Calculated properties

Compound, Space group, Method, Result, observed
CoPdP, P4/nmm, DFT-r2SCAN, shear modulus G 72 GPa; modulus of elasticity in tension 194 GPa, -
SrCo12B6, R-3m, DFT-r2SCAN, maximum local moment m_max 1.37 Bohr magnetons; magnetization 0.63 T; magnitude of the spin polarisation of the Fermi-level density of states 13 %, -
hexagonal Bi2Ge2Te5, P-3m1, DFT-HSE06, calculated band-gap energy 1.04 eV, -
NaLiCrO4, I212121, DFT-r2SCAN, mean atomic volume 12.5 Å³ per atom, -
MnIr3C, Pm-3m, DFT-r2SCAN, magnetic moment 0.00 Bohr magnetons per atom, -
Co2UO6, P-31m, DFT-HSE06, mean atomic volume 10.2 Å³ per atom, -
Mg3BN3, P63/mmc, DFT-PBEsol, formation enthalpy -0.90 eV/atom, -
Mg3Fe2O4(OH)4, P-3m1, r2SCAN+rVV10, D_calc 3.32 g/cc; energy relative to the most stable decomposition products 51 meV atom⁻¹; cohesive energy of the solid 4.73 eV/atom, -
CrVO3F, Amm2, r2SCAN+U fit to orders, magnon bandwidth from energy mapping 228 meV; paramagnetic Curie temperature θp by total-energy mapping of magnetic orders 148 K; Dsw (energy-mapping method) 116 meV Å², -
LaPtSn, P-62m, DFT-r2SCAN, B0 101 GPa, -
CrNi, P4/mmm, DFT-PBE, maximum local moment m_max 1.80 Bohr magnetons; magnetization 0.00 T; magnitude of the spin polarisation of the Fermi-level density of states 0.0 %, -
Zn2SnSe4, I-4, DFT-HSE06, "calculated smallest direct band-gap energy Eg,dir 1.79 eV; D_calc 5.16 g/cc; energy relative to the most stable decomposition products 18 meV atom⁻¹", -
Lu2CuTiO6, P21/c, r2SCAN+U, mean atomic volume 11.1 Å³ per atom, -
CuOsO3, R-3, DFT-r2SCAN, maximum local moment m_max 1.06 Bohr magnetons; magnetization 0.00 T; energy of the lowest non-ferromagnetic order relative to the ferromagnetic state -65.6 meV per magnetic atom, -
Lu2CoCrO6, P21/c, r2SCAN+U, maximum local moment m_max 2.39 Bohr magnetons; magnetization 0.34 T; energy of the lowest non-ferromagnetic order relative to the ferromagnetic state 26 meV per magnetic atom, -
Hg3AsSe4Br, P63mc, HSE06+D3, calculated band-gap energy 1.82 eV, "optical gap = 2.1 eV (taken as an indirect gap, at an unstated temperature, from a Tauc plot of absorption, on a single crystal)"